First-principles data

r2SCAN+rVV10 predicts that beta-Ti3Au (space group Pm-3n) has a volume per atom of 16.3 Å³ per atom. Experiment gives it a volume of 16.54 Å³/atom (diffraction).

AM05 predicts that KSb5S8 (space group Pc) has a volume per atom of 26.2 Å³ per atom.

DFT-PBE gives CsSmCdSe3 (space group Cmcm) a volume per atom of 33.8 Å³ per atom. When it is measured, the volume is 31.66 Å³/atom (153 K, diffraction).

vdW-DF-cx predicts that scandium orthoaluminate perovskite has a volume per atom of 9.3 Å³ per atom. Experimentally, it has a volume of 9.30 Å³/atom (diffraction).